First-principles data

According to DFT (PBEsol), SrPbCu2Sb2 (space group P-3m1) (remark: without LO-TO splitting) has a highest zone-center phonon of 190 cm⁻¹.
Experiment gives unstrained AlCuS2 (I-42d) a highest zone-centre phonon of 446 cm⁻¹ (single crystal, 300 K, Raman scattering). At the HSE06 hybrid DFT level, chalcopyrite AlCuS2 (+3% biaxial (110) strain at constant perpendicular cell length) (remark: without LO-TO splitting) shows a highest zone-center phonon of 412 cm⁻¹.
According to DFT (PBEsol), In2Ga5Sb7 (space group I-4m2) (remark: without LO-TO splitting) has a highest zone-center phonon of 216 cm⁻¹.
At the DFT (PBEsol) level, monoclinic AuYSe2 (space group C2/m) (remark: without LO-TO splitting) shows a highest zone-center phonon of 259 cm⁻¹.